crystal; symmetry; system; functional; result; lab value
MgCdSSe; No. 156; +1% (0001) biaxial strain; r²SCAN; static relative permittivity 8.0; -
Cs₄Cd₂SeS₃; No. 8; -; PBEsol; electron effective mass m* 0.28 m₀; -
KBe₂BO₃F₂; No. 155; -0.75% (101̄0) biaxial strain; r²SCAN; atomic volume 11.5 Å^3/atom; unstrained KBe2BO3F2 (R32): volume 11.78 Å³/atom (diffraction)
BAl3P3As; Pmm2; -; r²SCAN; "lowest ω_opt(Γ) (< 0 if imaginary) 94.65 1/cm; average κ_L at 300 K 27.18 W m-1 K-1; lattice thermal conductivity (κ_xx + κ_yy + κ_zz)/3 at 300 K with one isotope per element 27.27 W m-1 K-1"; -